Within r2SCAN, Zr19C16As4 (C2/m) is found to have a formation energy of -1.0 eV per atom.
corundum-type Mg₄Ta₂O₉ was studied in r2SCAN, where its volume equals 11 Å³ per atom. As measured, it has a volume of 10.82 Å³/atom (diffraction).
RuZn (R-3m) was studied in r2SCAN, where its bulk modulus equals 169 GPa.
sodium tin arsenide (NaSn₂As₃) (Cmc2₁, #36) was studied in r2SCANh, where its formation energy equals -0.2 eV per atom.
Within r2SCAN, the (001) surface of rubidium copper tantalum sulfide (RbCu₂TaS₄) (C2/m, #12) is found to have a surface energy of 0.2 J/m².
Within r2SCAN, Nb₅Tc₄Ir intermetallic (P4/mmm, #123) is found to have a volume of 16 Å³ per atom.
lithium thallium tin bromide (Li₆TlSn₈Br₂₄) (C2, #5) was studied in PBE0, where its band gap by PBE0 equals 2.06 eV.
sodium gallium tungsten oxide (Na₃Ga₃W₂O₁₂) (Ia-3d, #230) (element: Na) was studied in r2SCAN, where its binding energy of the loosest Na atom equals 5.42 eV, its voltage for the loosest Na atom equals 5.42 V, its volume that the loosest Na atom takes up equals -3.7 Å³, its change of the cell's net moment with one Na atom removed equals 1 μB and its voltage at which the first Na leaves equals 5.42 V.
CaSi(BO₃)₂ (R-3, #148) was studied in r2SCAN, where its magnetic moment equals 0.0 μB per atom.
Li₄Cu₂AsP (Pmn2₁, #31) was studied in an optimally tuned hybrid (PBE-based, with a spin-orbit correction), where its computed excess of the least direct gap over the band gap, by the optimally tuned hybrid equals 0.42 eV.
Ta6PdTe (Cmcm) was studied in r2SCAN, where its magnetic moment equals 0.0 μB per atom.
Within r2SCAN, copper tungsten oxide (Cu₂WO₄) (C2, #5) is found to have a magnetic moment of 0.0 μB per atom.
Within r2SCAN, rubidium protactinium phosphide (RbPa₂P₃) (P-3m1, #164) is found to have a formation energy of -1.1 eV per atom.
CF-type CaAl₂O₄ was studied in PBE0, where its magnetic moment equals 0.0 μB per atom.
CaSmAlGeO₆ (Pc, #7) was studied in HSE06 (remark: 4f levels left out), where its computed least direct gap equals 6.20 eV.
PbAu7TcSb7F48 (P-1) was studied in r2SCAN+rVV10 (remark: the magnetic order is undecided), where its magnetic moment equals 0.0 μB per atom.
Within HSE06, KMg4SbTe3 (P-3m1) is found to have a computed least direct gap of 1.76 eV and a computed band gap with spin-orbit coupling of 1.55 eV.
Tm₂Ru₂Sn intermetallic (P4/mbm, #127) was studied in r2SCAN, where its density equals 10.73 g/cm³, its energy above competing phases equals 58 meV/atom and its states at Fermi level equals 0.38 per eV per atom.
Within r2SCAN, the (010) surface of TaPd₂ intermetallic (Cmcm, #63) is found to have a work function of 4.9 eV.
Within r2SCAN, SrBe2N2 (I4/mcm) is found to have a volume of 12 Å³ per atom. In experiments on it, the volume is 11.93 Å³/atom (diffraction).
cobalt titanium silicide (Co₂TiSi) (Fm-3m, #225) was studied in r2SCAN, where its spin polarisation of the current, negative for the minority spin equals 100 %, its lowest plasma frequency of any direction equals 2.99 eV, its highest plasma frequency of any direction equals 2.99 eV, its resistivity times mean free path equals 25.0 10⁻¹⁶ Ω m², its resistivity times mean free path, along the best axis equals 25.0 10⁻¹⁶ Ω m² and its resistivity times mean free path, along the worst axis equals 25.0 10⁻¹⁶ Ω m².
The (112) surface of PtCu₂Ag₅ intermetallic (P4/mmm, #123) (slab: large) was studied in RPBE, where its adsorption energy of H by RPBE equals -0.22 eV, its adsorption energy of S by RPBE equals -0.85 eV and its adsorption energy of H less that of S by RPBE equals 0.63 eV.
BC7 (P63/mmc) was studied in r2SCAN+D4, where its volume equals 9 Å³ per atom.
Within HSE06+D3, Cd₄(OH)ICl₂F₄ (R-3m, #166) is found to have a computed least direct gap of 2.39 eV, a computed band gap with spin-orbit coupling of 2.20 eV, a density of 5.45 g/cm³ and an energy above competing phases of 51 meV/atom.
Within r2SCAN, V_Ga⁰ in Zr₂AuGa intermetallic (Amm2, #38) (at the Ga-rich extreme) is found to have a formation energy of 2.4 eV.
Mn2Cr5SbO12 (P-3m1) was studied in r2SCAN, where its largest atomic moment equals 3.92 μB, its magnetisation equals 0.00 T and its lead of parallel spins over the best other order equals -42 meV per magnetic atom.
the Bi₆MgO₄(PO₄)₄(-111) surface (P-1, #2) (against: InP) was studied in r2SCAN (remark: the crystal distorts in a learned potential), where its semilocal ionisation energy equals 6.55 eV and its semilocal electron affinity equals 2.54 eV.
U(HPO₃)₂ (P-3m1, #164) was studied in r2SCAN+rVV10, where its largest atomic moment equals 1.68 μB, its magnetisation equals 0.00 T and its lead of parallel spins over the best other order equals -34 meV per magnetic atom.
Na₂GeMoO₆ (P-31c, #163) was studied in r2SCAN, where its density equals 4.33 g/cm³ and its cohesive energy equals 4.87 eV/atom.
Within r2SCANh, Hf₂₄(CN)CN₂₉ (P1, #1) is found to have a magnetic moment of 0.0 μB per atom.
scandium cobalt boride (Sc₂Co₂₁B₆) (Fm-3m, #225) was studied in r2SCAN, where its largest atomic moment equals 2.13 μB, its magnetisation equals 1.16 T, its size of the spin polarisation at Fermi level equals 57 % and its lead of parallel spins over the best other order equals 25 meV per magnetic atom.
Within r2SCAN, potassium lanthanum nickel arsenide (KLaNi₄As₄) (P4/mmm, #123) is found to have a shear modulus of 29 GPa and a Young's modulus of 75 GPa.